According to r2SCAN+rVV10, a 2D form of Mo₂SSe₃ (space group #8) (3-layer) (remark: doubtful) has an ionization potential of 4.81 eV.
According to PBEsol, a Ge-on-As substitution in K₃As (tripotassium arsenide) (space group #194) (1 out of 6) has a lattice constant a of 5.782 angstrom, a cell parameter along the c axis of 10.34 angstrom, an avg. dopant–NN distance (11 neighbors) of 3.645 angstrom and a ΔV_atom/V_atom of 2.503 %.
According to PBE, PtAuMg6 (space group P-6m2) has a compression modulus of 66 GPa.
According to PBE, B20 manganese silicide (space group #198) has a volume per atom of 11.5 A^3/atom. In experiments on MnSi (P213), the volume is 11.84 Å³/atom (diffraction).
At the PBEsol level, a B-on-Zn substitution (site 3 of 3) in MgO₂Zn (space group #38) (1 out of 6) shows a substitution energy E_sub of 1.50 eV.
According to vdW-DF2, the (010) facet of Ta₂O₅ (ditantalum pentoxide) (space group #65) (d_slab = 6.6 Å) has a surface energy per unit area of 0.75 J m⁻².
At the PBEsol level, CoCuSi₂(010) (space group #26) (d_slab = 11.3 Å) shows a surface energy per unit area of 1.86 J m⁻².
At the PBE level, Co₂MnPd(110) (space group #99) (d_slab = 3.9 Å) shows a D(E) averaged from about 0.2 eV below to about 0.2 eV above EF of 1.183 states/eV per atom, a degree of spin polarisation around EF of -65.12 % and a maximum local spin moment of 3.742 μ_B.
At the PBEsol level, a Ni-on-Si substitution in tetragonal tungsten silicide (5.56% Ni doping, -3.6% biaxial strain in the (001) plane) shows a lattice constant a of 3.089 angstrom, a cell parameter along the c axis of 8.025 angstrom, an avg. dopant–NN distance (10 neighbors) of 2.551 angstrom and a ΔV_atom/V_atom of 1.056 %.
According to PBE, Al₃NiPt(112̄0) (space group #156) (d_slab = 4.2 Å) has a D(E) averaged from about 0.2 eV below to about 0.2 eV above EF of 0.661 states/eV per atom.
According to optB88-vdW, AlCl₃ (aluminium trichloride) (space group #12) has a hole effective mass mh* harmonically averaged over directions of 1.536 m0.
At the optB88-vdW level, an Au-on-Ag substitution in AgMg (space group #123) (1-in-16 doping, with +1.5% equibiaxial strain parallel to (001)) (remark: doubtful: it includes the strain energy of another functional's geometry) shows a substitution energy E_sub of -0.75 eV.